Within r2SCAN, TaNbMo2Al12 [Pmmm, no. 47] (+3% isotropic strain within the (001) plane) (remark: doubtful) is found to have a strain energy of 25.90 meV/atom.
Within PBEsol, brownmillerite Sr2In2O5 [Ima2] is found to have an electron band mass of 0.29 m_e.
Within HSE06@PBE, GaAl2Sb2As [Imm2, no. 44] (+1% isotropic strain within the (001) plane) is found to have a calculated band gap of 1.11 eV.
TaNb2Si3C6 [P3m1, no. 156] was studied in PBE (remark: doubtful: it includes the strain energy of another functional's geometry), where its formation energy from the elements equals -0.03 eV per atom.
Within PBEsol, Pb2ZrSnO6 [P4/mmm, no. 123] is found to have a bulk modulus K of 167 GPa.
BaGe [Cmcm, no. 63] was studied in revPBE, where its calculated band gap equals 0.00 eV.
Within PBE+D3, Cu2InAlO4 [P-6m2] (at 2 GPa) is found to have a calculated band gap of 0.57 eV.
Within rev-vdW-DF2, SrSnS3 [R3m, no. 160] is found to have a calculated smallest valence-to-conduction band gap at the same k-point of 0.573 eV.
TiMn6Al3As3 [P-6m2, no. 187] was studied in PBEsol, where its theoretical density equals 6.453 g/cc, its average nearest-neighbour interatomic distance equals 2.505 angstrom, its lattice parameter a equals 4.966 angstrom, its cell length c equals 8.231 angstrom and its average distance from the Ti site to its 20 nearest neighbors equals 3.038 angstrom.
Within rSCAN, HfSi3O8 [P-4m2, no. 115] (remark: doubtful) is found to have a harmonic mean of the directional hole effective masses of 1.760 m_e.
Within r2SCAN, HfNbO4 [Pmmn, no. 59] is found to have a formation energy from the elements of -3.14 eV per atom.
brookite TiO2 (-0.5% isotropic strain within the (001) plane) was studied in LAK, where its calculated smallest valence-to-conduction band gap at the same k-point equals 2.949 eV. Experimentally, unstrained TiO2 (brookite, Pbca) has a band gap of 3.0 eV.
Within LDA, KRbFBr [Pmmm, no. 47] (1 GPa) is found to have a cell volume per atom of 23.8 A^3/atom.
Within PBEsol, InGaAl4N6 [Cm, no. 8] (-1.6% isotropic strain within the (100) plane) is found to have a largest In–ligand distance in the first coordination shell of 2.112 angstrom and an out-of-plane strain normal to (100) of 1.276 %.
h-BN (+2% isotropic strain within the (0001) plane) was studied in LDA (remark: doubtful), where its harmonic mean of the directional hole effective masses equals 0.940 m_e.
Li3N [P6/mmm, no. 191] (+1% isotropic strain within the (0001) plane) was studied in PBE, where its cell volume per atom equals 11.3 A^3/atom. Experimentally, unstrained Li3N (P6/mmm) has a volume of 11.36 Å³/atom (diffraction).